Simulation summary

triclinic C$_4$N$_5$O$_3$ (P-1, triclinic), 4.5 GPa by r2SCAN+D3(BJ) -> lattice parameter a 3.771 Å, b 7.412 Å, c-axis length 9.051 Å, crystallographic density D$_x$ 2.311 g/cm3, mean nearest-neighbor separation 1.319 Å
tetragonal Mg$_2$Mo$_4$NiRh$_5$ (I4/mmm, tetragonal), biaxial ε$_∥$ = +2%, (001) plane by r2SCAN -> lattice parameter a 4.015 Å, c-axis length 21.83 Å, crystallographic density D$_x$ 9.492 g/cm3, mean nearest-neighbor separation 2.687 Å, shortest Ni nearest-neighbour distance 2.733 Å, first-shell Ni bond distance (max.) 2.839 Å
GeS2 (I-42d), +3% uniaxial strain along [001] by HSE06 -> lattice parameter a 5.641 Å, c-axis length 9.281 Å, crystallographic density D$_x$ 3.075 g/cm3, mean nearest-neighbor separation 2.228 Å, shortest S nearest-neighbour distance 2.228 Å, first-shell S bond distance (max.) 2.228 Å [observed: unstrained GeS2 (I-42d): a = 5.48, c = 9.143 Å (diffraction); unstrained GeS2 (orthorhombic, Fdd2): density 3.01 g/cm³]
rhombohedral AuSbO$_2$ (R-3m, rhombohedral) by r2SCAN -> lattice parameter a 3.612 Å, crystallographic density D$_x$ 8.455 g/cm3, shortest Sb nearest-neighbour distance 2.323 Å, first-shell Sb bond distance (max.) 2.323 Å
α-AgGaO2 (R-3m), +1.5% biaxial strain in the (0001) plane by HSE06 -> lattice parameter a 3.047 Å, c-axis length 18.48 Å, crystallographic density D$_x$ 7.027 g/cm3, mean nearest-neighbor separation 2.036 Å, shortest Ag nearest-neighbour distance 2.095 Å, first-shell Ag bond distance (max.) 2.095 Å [observed: unstrained AgGaO2 (3-layer polytype, R-3m): a = 2.989, c = 18.523 Å (powder XRD)]
orthorhombic Ni$_3$Cu (Pmmn, orthorhombic) by PBEsol -> lattice parameter a 4.054 Å, b 4.923 Å, c-axis length 4.254 Å, crystallographic density D$_x$ 9.371 g/cm3, mean nearest-neighbor separation 2.446 Å
CuOF (C2/m) by r2SCAN+D3(BJ) (remark: doubtful) -> lattice parameter a 4.254 Å, b 4.891 Å, c-axis length 6.924 Å, mean nearest-neighbor separation 1.710 Å
monoclinic Si$_4$CSn$_3$ (Cm, monoclinic), 1.5 GPa by r2SCAN -> lattice parameter a 12.78 Å, b 3.907 Å, c-axis length 6.926 Å, crystallographic density D$_x$ 4.670 g/cm3, mean nearest-neighbor separation 2.235 Å, shortest C nearest-neighbour distance 1.897 Å
monoclinic ordered RbTe$_{0.75}$Se$_{0.25}$ (Pm, monoclinic) by HSE06 -> lattice parameter a 5.963 Å, b 4.823 Å, c-axis length 11.05 Å, crystallographic density D$_x$ 4.198 g/cm3, mean nearest-neighbor separation 3.163 Å, cell angle beta (conventional cell) 90.87 °
orthorhombic Ru$_4$Cu (Immm, orthorhombic), biaxial ε$_∥$ = +1.2%, (001) plane by r2SCAN -> lattice parameter a 2.724 Å, b 3.770 Å, c-axis length 13.12 Å, crystallographic density D$_x$ 11.53 g/cm3, mean nearest-neighbor separation 2.590 Å, shortest Ru nearest-neighbour distance 2.560 Å
In3Al2P5 (C2/m), +1.2% biaxial strain in the (001) plane by r2SCAN -> lattice parameter a 12.69 Å, b 3.788 Å, c-axis length 9.227 Å, crystallographic density D$_x$ 4.796 g/cm3, mean nearest-neighbor separation 2.606 Å, shortest Al nearest-neighbour distance 2.543 Å
monoclinic Zn$_2$LaAuTe$_4$ (P2/m, monoclinic), 1 GPa by r2SCAN (remark: doubtful: the cell's symmetry or starting geometry may have kept it from a lower structure) -> lattice parameter a 7.105 Å, b 4.345 Å, c-axis length 7.391 Å, crystallographic density D$_x$ 7.442 g/cm3, mean nearest-neighbor separation 2.754 Å, shortest Zn nearest-neighbour distance 2.611 Å
orthorhombic AgCu$_4$NiSn$_2$ (Pmm2, orthorhombic), -1% uniaxial deformation along [010] by r2SCAN -> lattice parameter a 4.353 Å, b 5.549 Å, c-axis length 4.824 Å, crystallographic density D$_x$ 9.380 g/cm3, mean nearest-neighbor separation 2.603 Å, shortest Ag nearest-neighbour distance 2.682 Å
orthorhombic ordered GeS$_{0.25}$Se$_{0.25}$Te$_{0.5}$ (Cmmm, orthorhombic) by r2SCAN -> lattice parameter a 8.147 Å, b 11.53 Å, c-axis length 4.077 Å, crystallographic density D$_x$ 5.696 g/cm3, mean nearest-neighbor separation 2.834 Å
rhombohedral BaBi$_2$Sc$_2$O$_7$ (R32, rhombohedral) by HSE06 -> lattice parameter a 5.851 Å, c-axis length 24.92 Å, crystallographic density D$_x$ 5.105 g/cm3, mean nearest-neighbor separation 2.053 Å
monoclinic PtFe$_4$Ni$_3$ (C2, monoclinic), +4.5% uniaxial deformation along [100] by PBEsol -> lattice parameter a 5.296 Å, b 10.19 Å, c-axis length 4.341 Å, crystallographic density D$_x$ 10.56 g/cm3, mean nearest-neighbor separation 2.465 Å, shortest Pt nearest-neighbour distance 2.538 Å
LaIn2BiSe4 (P2/m), +1.2% biaxial strain in the (010) plane by r2SCAN -> lattice parameter a 7.576 Å, b 4.293 Å, c-axis length 8.056 Å, crystallographic density D$_x$ 5.968 g/cm3, mean nearest-neighbor separation 3.071 Å, shortest In nearest-neighbour distance 3.281 Å
monoclinic CsUO$_3$Br (P2$_1$/m, monoclinic) by r2SCAN -> lattice parameter a 7.820 Å, b 4.186 Å, c-axis length 9.237 Å, crystallographic density D$_x$ 5.661 g/cm3, mean nearest-neighbor separation 2.297 Å, cell angle beta (conventional cell) 104.6 °
BiGaO2S (P4mm) by PBEsol -> lattice parameter a 3.776 Å, c-axis length 5.606 Å, crystallographic density D$_x$ 7.122 g/cm3, mean nearest-neighbor separation 2.120 Å
trigonal In$_3$Ga$_3$P$_5$As (P3m1, trigonal) by r2SCAN -> lattice parameter a 4.039 Å, c-axis length 19.86 Å, crystallographic density D$_x$ 4.637 g/cm3, mean nearest-neighbor separation 2.425 Å, shortest P nearest-neighbour distance 2.352 Å, first-shell P bond distance (max.) 2.556 Å
tetragonal Zr$_2$NbSi$_2$ (P4/mbm, tetragonal), -2.4% uniaxial deformation along [110] by r2SCAN -> lattice parameter a 6.816 Å, c-axis length 3.778 Å, crystallographic density D$_x$ 6.275 g/cm3, mean nearest-neighbor separation 2.574 Å, shortest Zr nearest-neighbour distance 2.678 Å, first-shell Zr bond distance (max.) 2.820 Å
NbSnS2Se2 (P-3m1), +0.5% biaxial strain in the (0001) plane by r2SCAN+D3(BJ) -> lattice parameter a 3.600 Å, c-axis length 12.04 Å, crystallographic density D$_x$ 5.330 g/cm3, mean nearest-neighbor separation 2.587 Å, shortest Se nearest-neighbour distance 2.619 Å, first-shell Se bond distance (max.) 2.619 Å
AlB2-type CrB2 (P6/mmm) by PBEsol -> lattice parameter a 2.956 Å, c-axis length 2.932 Å, crystallographic density D$_x$ 5.511 g/cm3, mean nearest-neighbor separation 1.888 Å [observed: a = 2.969 Å (hexagonal), density 5.22 g/cm³ (pycnometry)]
tetragonal Mn$_2$Cu$_9$Sb (P4/mmm, tetragonal) by PBEsol -> lattice parameter a 3.763 Å, c-axis length 10.80 Å, crystallographic density D$_x$ 8.727 g/cm3, mean nearest-neighbor separation 2.561 Å, shortest Mn nearest-neighbour distance 2.538 Å, first-shell Mn bond distance (max.) 2.661 Å
monoclinic Sr$_2$ZrPbO$_6$ (P2$_1$/c, monoclinic) by r2SCAN -> lattice parameter a 5.837 Å, b 5.919 Å, c-axis length 10.14 Å, crystallographic density D$_x$ 6.606 g/cm3, mean nearest-neighbor separation 2.187 Å, cell angle beta (conventional cell) 125.1 °
tetragonal CaRuC (P4/nmm, tetragonal) by r2SCAN -> lattice parameter a 3.754 Å, c-axis length 8.104 Å, crystallographic density D$_x$ 4.455 g/cm3, mean nearest-neighbor separation 2.393 Å, shortest Ca nearest-neighbour distance 3.045 Å, first-shell Ca bond distance (max.) 3.263 Å
monoclinic GeSi$_{13}$ (Cm, monoclinic), +0.8% uniaxial deformation along [010] by r2SCAN -> lattice parameter a 16.76 Å, b 3.889 Å, c-axis length 9.433 Å, crystallographic density D$_x$ 2.548 g/cm3, mean nearest-neighbor separation 2.357 Å, shortest Ge nearest-neighbour distance 2.393 Å
V5S4Se6 (P3m1), -1.2% uniaxial strain along [1-100] by r2SCAN+D3(BJ) -> lattice parameter a 3.237 Å, c-axis length 30.25 Å, crystallographic density D$_x$ 5.145 g/cm3, mean nearest-neighbor separation 2.388 Å, shortest Se nearest-neighbour distance 2.446 Å, first-shell Se bond distance (max.) 2.478 Å
S₈Ta₂VW (P3m1) by r2SCAN+rVV10 -> lattice parameter a 3.257 Å, c-axis length 24.60 Å, crystallographic density D$_x$ 6.271 g/cm3, mean nearest-neighbor separation 2.428 Å
orthorhombic Cu$_2$GeSe$_3$ (Cmc2$_1$, orthorhombic), biaxial ε$_∥$ = -1%, (010) plane by HSE06 -> lattice parameter a 11.69 Å, b 6.897 Å, c-axis length 6.440 Å, crystallographic density D$_x$ 5.587 g/cm3, mean nearest-neighbor separation 2.373 Å, shortest Cu nearest-neighbour distance 2.407 Å [observed: unstrained Cu2GeSe3 (tetragonal): density 5.57 g/cm³ (experimental, not X-ray)]
CuCrTe2 (R-3m), at 6 GPa by PBEsol -> lattice parameter a 3.567 Å, c-axis length 23.71 Å, crystallographic density D$_x$ 7.068 g/cm3, mean nearest-neighbor separation 2.440 Å, shortest Cu nearest-neighbour distance 2.392 Å, first-shell Cu bond distance (max.) 2.392 Å
orthorhombic WRu$_2$Pt (Amm2, orthorhombic) by r2SCAN -> lattice parameter a 3.842 Å, b 7.786 Å, c-axis length 7.806 Å, crystallographic density D$_x$ 16.53 g/cm3, mean nearest-neighbor separation 2.634 Å, shortest W nearest-neighbour distance 2.578 Å